MnGe (P213): theory against experiment

Lattice constant a
- lab: 4.795 Å (B20 (FeSi type), X-ray powder diffraction)
- lab: 4.78 Å (cubic B20, 1.8 K, neutron powder diffraction)
- lab: 4.797 Å (cubic B20 (FeSi type), single crystal X-ray diffraction)
- calculated, GGA-PBE: 4.759 Å
- calculated, LDA: 4.592 Å
- calculated, GGA-PBEsol: 4.682 Å
- calculated, r²SCAN: 4.8 Å